compound; symmetry; system; theory; remark; result; experiment
cubic VInBa2O6; Fm-3m; on the lattice of Ba2InTaO6; r2SCAN meta-GGA; -; "mean distance to the nearest neighbour 2.161 Å; mean distance from the V site to its 6 nearest neighbours 1.928 Å"; -
B3As2N; P3m1; -; HSE06 hybrid DFT; -; computed smallest direct gap 0.377 eV; -
cubic AgCu3I4; P-43m; -; vdW-DF; -; volume 33 Å³ per atom; -
hexagonal Al2AgTi; P-6m2; -; DFT (PBEsol); without LO-TO splitting; highest zone-center phonon 330 cm⁻¹; -
cubic Al3BP4; P-43m; -; DFT (PBEsol); -; formation energy -0.4 eV per atom; -
hcp strontium; P6_3/mmc; -; AM05; -; volume 54 Å³ per atom; Sr (Fm-3m): volume 56.32 Å³/atom (diffraction)
famatinite In0.25Ga0.75As; -; -; HSE06@PBE; -; computed band gap 0.9 eV; In0.25Ga0.75As (alloy, F-43m): band gap 1.18 eV (film, strained on GaAs, optical measurement)
hcp hafnium; P6_3/mmc; at 4 GPa; DFT (PBEsol); without LO-TO splitting; highest zone-center phonon 118 cm⁻¹; -
tetragonal silver aluminum telluride; I-42d; -; DFT (PBEsol); -; "lattice constant a 6.284 Å; lattice constant c 12.12 Å; density 5.415 g/cm³; mean distance to the nearest neighbour 2.662 Å"; a = 6.309, c = 11.85 Å (chalcopyrite, 298 K)
cubic Al3Mo; Pm-3m; -; r2SCAN meta-GGA; doubtful: the cell is unstable against strain in DFT; bulk modulus 134 GPa; -
C15 Mo2Zr; Fd-3m; -; r2SCAN meta-GGA; -; volume 18 Å³ per atom; volume 18.36 Å³/atom (diffraction)
tetragonal MgSrO2; P4/mmm; -; PET-OMAD-S+D3(BJ) (machine-learned potential); doubtful: the cell and its end members may not have kept one structure; energy of mixing from SrO and MgO in the Fm-3m structure 352.3 meV/atom; -
rock-salt lead sulfide; -; -1.5% biaxial strain in the (001) plane; r2SCAN meta-GGA; -; volume 26 Å³ per atom; unstrained PbS (Fm-3m): volume 25.86 Å³/atom (120 K, diffraction)
cubic Laves phase W2Hf; -; -0.5% uniaxial strain along [111]; optB88-vdW; -; density of states within about 0.2 eV of the Fermi level 0.433 states/eV per atom; -
rhombohedral ordered Sc0.5Al0.5N; R3m; -; DFT (PBE); doubtful; hole mass (harmonic mean over directions) 2.298 m_e; -
cubic InZr3N4; Pm-3m; -; PET-OMAD-S (machine-learned potential); -; "transverse speed of sound in a polycrystal 3.889 km/s; elastic Debye temperature 562.1 K"; -